[optPBE-vdW] rhombohedral Hg3Be2Se5 [R3m, No. 160]: ΔEf = -0.28 eV/atom
[PET-OMat-S (machine-learned potential)] tetragonal SrPtGe3 [I4mm, No. 107]: ΔEf = -0.63 eV/atom
[DFT-r2SCAN] hexagonal Au5In [P-6m2, No. 187]: ΔEf = 0.01 eV/atom
[HSE06+D3(BJ)] hexagonal WZrMo2S8 [P-6m2, No. 187]: ΔEf = -1.12 eV/atom
[SCAN+rVV10] tetragonal AlZr [P4/nmm, No. 129] (remark: doubtful: it includes the strain energy of another functional's geometry): ΔEf = -0.24 eV/atom; vs experimental value: AlZr (Cmcm): formation enthalpy -106 kJ/mol (Knudsen effusion)
[DFT-r2SCAN] hexagonal ordered MgTe0.25Se0.75 [P6_3mc, No. 186]: ΔEf = -1.36 eV/atom
[vdW-DF3-opt2] tetragonal PdIn2 [I4/mcm, No. 140]: ΔEf = -0.38 eV/atom
[DFT-r2SCAN] tetragonal vanadium digermanide [I4/mmm, No. 139]: ΔEf = -0.08 eV/atom
[SevenNet-0 (machine-learned potential)] tetragonal GeTiN2O [I4mm, No. 107]: ΔEf = -1.18 eV/atom
[PET-OMat-S (machine-learned potential)] tetragonal Ti3PdAg2 [P4/mmm, No. 123]: ΔEf = -0.12 eV/atom
[DFT-r2SCAN] monoclinic SnGe5S2Te4 [Cm, No. 8]: ΔEf = -0.10 eV/atom
[BEEF-vdW] triclinic AgInP2Se5S [P1, No. 1]: ΔEf = -0.25 eV/atom
[DFT-r2SCAN] orthorhombic potassium metatitanate [Imm2, No. 44]: ΔEf = -2.57 eV/atom; vs experimental value: K2TiO3 (Cmcm): formation enthalpy -1610 kJ/mol
[r²SCAN+D3(BJ)] trigonal Al4Se3SCl4 [P3m1, No. 156]: ΔEf = -1.41 eV/atom
[r²SCAN-L] hexagonal ScNi6P4 [P-6m2, No. 187] (remark: doubtful: it includes the strain energy of another functional's geometry): ΔEf = -0.65 eV/atom
[PET-MAD-S 1.6 (machine-learned potential)] monoclinic Pt10InSn [C2/m, No. 12]: ΔEf = -0.23 eV/atom
[DFT-r2SCAN] PbMg3TeSSe2 [Cm]: ΔEf = -1.13 eV/atom
[DFT-PBEsol] orthorhombic ordered RbBr0.75I0.25 [Cmmm, No. 65]: ΔEf = -1.80 eV/atom
[RPA@r²SCAN] rhombohedral Ti2V3Mn [R-3m, No. 166]: ΔEf = -0.09 eV/atom
[DFT-HSE06] tetragonal YGa2AlN4 [I-4, No. 82] (remark: doubtful: it includes the strain energy of another functional's geometry): ΔEf = -0.91 eV/atom
[SCAN] trigonal ordered Sn0.25Si1.25Ge0.5C [P3m1, No. 156] (remark: doubtful: it includes the strain energy of another functional's geometry): ΔEf = 0.32 eV/atom
[RPA@r²SCAN] tetragonal V3Pd2 [I4/mmm, No. 139]: ΔEf = -0.23 eV/atom
[BEEF-vdW] trigonal ordered Cd0.5Zn0.5Se0.25Te0.75 [P3m1, No. 156]: ΔEf = -0.47 eV/atom
[rev-vdW-DF2] tetragonal Hf4W [I4/m, No. 87] (remark: doubtful: it includes the strain energy of another functional's geometry): ΔEf = 0.06 eV/atom